First-principles data

- AgCuNiSn (space group F-43m, #216): PBEsol energy of formation 0.0 eV per atom
- TaMo2CrN4 (space group P-6m2, #187): PBEsol energy of formation -0.8 eV per atom
- MgBi2HfO6 (space group R3, #146): MACE-MPA-0 (machine-learned potential) energy of formation -2.4 eV per atom
- ordered W0.5Mo0.5N (space group C2/c, #15): PET-MAD-S 1.6 (machine-learned potential) (remark: doubtful: the cells may differ in a second way, such as a distortion that only some of them made, so their differences needn't come from the stated change) energy of formation -0.4 eV per atom
- CoPt2Ni (space group Cm): PBE (remark: doubtful: it includes the strain energy of another functional's geometry) energy of formation -0.1 eV per atom
- lithium scandium tetrafluoride (space group R-3m, #166): rSCAN energy of formation -3.8 eV per atom
- ordered PbZnS0.5Se1.5 (space group Pm, #6): r2SCAN+rVV10 (remark: doubtful: it includes the strain energy of another functional's geometry) energy of formation -0.6 eV per atom
- ordered Al0.875Ga0.125N (space group P3m1, #156): PET-OMAD-S (machine-learned potential) energy of formation -1.4 eV per atom
- CrFe2B3 (space group Amm2): PBEsol energy of formation -0.5 eV per atom
- Hf2ZrCN2 (space group C2/m, #12), C2/m site ordering: r2SCAN (remark: doubtful: it includes the strain energy of another functional's geometry) energy of formation -1.8 eV per atom
- Y2Sc3N5 (space group R-3m, #166): PBE (remark: doubtful: it includes the strain energy of another functional's geometry) energy of formation -1.8 eV per atom
- SnGe2Se3 (space group Cm): PBEsol energy of formation -0.3 eV per atom
- IrAgO3 (space group Fd-3m): MACE-MPA-0 (machine-learned potential) energy of formation -0.6 eV per atom
- SnCdZn2O4 (space group Pm, #6): vdW-DF-C09 energy of formation -1.5 eV per atom
- sodium metaniobate (space group P4mm, #99): WC (remark: doubtful: it includes the strain energy of another functional's geometry) energy of formation -2.5 eV per atom [observed: NaNbO3 (orthorhombic perovskite, Pbcm): formation enthalpy = -1299 kJ/mol (powder, 298 K, oxide melt solution calorimetry with thermochemical cycle)]
- Cu2TiWO6 (space group R-3, #148): PBEsol energy of formation -1.8 eV per atom
- ZrNbFe2 (space group Amm2): LDA (remark: doubtful: it includes the strain energy of another functional's geometry) energy of formation -0.1 eV per atom
- WReTe4 (space group Cm): r2SCAN (remark: doubtful: it includes the strain energy of another functional's geometry) energy of formation 0.0 eV per atom
- WReSSe3 (space group P3m1, #156): PBEsol (remark: doubtful: it includes the strain energy of another functional's geometry) energy of formation -0.4 eV per atom
- ordered In0.4Al0.6P0.2Sb0.8 (space group R3m, #160): PBE energy of formation -0.1 eV per atom
- FePtPd6 (space group P4/mmm): MACE-MPA-0 (machine-learned potential) energy of formation -0.1 eV per atom
- ZrTi2MoN4 (space group R3m, #160): PBEsol energy of formation -1.5 eV per atom
- LaIr3Si2 (space group P6/mmm, #191): PET-MAD-S 1.6 (machine-learned potential) energy of formation -1.0 eV per atom
- BeSiCS, two-dimensional structure: RPBE+D3+SOC energy of formation 0.2 eV per atom